DFT results

CaCd2 (Imma) by r2SCAN → shear modulus μ 16.4 GPa, modulus of elasticity in tension 43.5 GPa, Poisson's ratio σ 0.33, density 5.62 g/cm³, bulk modulus under hydrostatic loading 41.1 GPa, universal anisotropy factor A_U 0.85
Ba3Zn2(BO3)3F (Pnma) by r2SCAN → conduction-band density-of-states effective mass 0.52 m0, N_C (300 K) 9.5e+18 per cm³, splitting between the lowest and second-lowest conduction bands 0.24 eV, hole effective mass m_h* 20 m0, density of states effective mass of holes 15 m0, effective density of states in the valence band at room temperature 1.4e+21 per cm³
Cr5RuRh6 (Immm, no. 71) by r2SCAN → Cr 3d orbital occupancy per atom 4.9, centre of gravity of the occupied Cr 3d states with respect to the Fermi energy -1.97 eV, Ru 4d orbital occupancy per atom 7.2, centre of gravity of the occupied Ru 4d states with respect to the Fermi energy -3.05 eV, Rh 4d orbital occupancy per atom 8.2, centre of gravity of the occupied Rh 4d states with respect to the Fermi energy -2.89 eV
ScNi4Si (Cmmm) by r2SCAN → mean atoms-in-molecules (AIM) charge on Sc 1.66 e, mean atoms-in-molecules (AIM) charge on Ni -0.46 e, mean atoms-in-molecules (AIM) charge on Si 0.19 e
SrZn3Ti4O12 (Im-3, no. 204) by r2SCAN → conduction-band density-of-states effective mass 1.2 m0, N_C (300 K) 3.1e+19 per cm³, splitting between the lowest and second-lowest conduction bands 0.00 eV, hole effective mass m_h* 1.3 m0, density of states effective mass of holes 2.5 m0, effective density of states in the valence band at room temperature 9.8e+19 per cm³
SrRuO3 (P63mc) by r2SCAN → mean atomic volume 13.7 Å³/atom; vs measured: SrRuO3 (Pnma): volume = 12.08 Å³/atom (diffraction)
FeNi5Pt6 (Cmmm) by r2SCAN → average Bader volume per Fe atom 9.3 Å³, average Bader volume per Ni atom 10.0 Å³, average Bader volume per Pt atom 16.6 Å³
Zr4TiZn3 (P4/mmm) by r2SCAN → mean local plus induced spin moment per Ti atom 2.34 μB
InZrSe2 (C2/m, no. 12) by r²SCAN+rVV10 → resistivity–mean free path product along the worst axis 74.7 ×10⁻¹⁶ Ω m²
PbOsCl6 (C2/c, no. 15) by r²SCAN+rVV10 → ΔH_f -0.98 eV per atom
Ca3Co2Te2O12 (P1, no. 1) by r²SCAN+U → calculated minimum direct band gap 1.76 eV, calculated fundamental gap including spin–orbit effects 1.66 eV
MgZnO2 (P3m1, no. 156) by r²SCAN shifted to the HSE06 gap → direct absorption onset at α = 1 μm⁻¹ 3.61 eV, calculated excess of the optical onset over the energy gap 0.02 eV, direct absorption onset at α = 10 μm⁻¹ 4.32 eV, direct contribution to the absorption coefficient at 589 nm 0.00 per μm, ideal solar cell efficiency for a 0.5 μm thick absorber with direct absorption only 0.8 %
C12H17NO4 (P-1) by r²SCAN+SOC → valence-band spin splitting 0.00 meV, valence-band spin-splitting strength α_v 0.00 eV Å, spin-orbit-induced spin splitting in the conduction band 0.00 meV, linear spin-splitting coefficient of the conduction band 0.00 eV Å
κ-Hf9Mo4B by r2SCAN → interband part of Im ε(ω) at a photon energy of 3 eV 20, interband part of Im ε(ω) at a photon energy of 5 eV 9.0
MgCdTeSe (I212121, no. 24) by r²SCAN+rVV10 → average electron effective mass 0.18 m0
Cu2ZrSb2O4Se2 (I4/mmm, no. 139), 121Sb Mössbauer parameters by r2SCAN → Sb Mössbauer isomer shift with respect to InSb -7.97 mm/s, Sb quadrupole coupling constant 3.28 mm/s, main component V_zz of the EFG tensor at Sb -7.49 ×10²¹ V/m², EFG asymmetry parameter η at the Sb site 0.00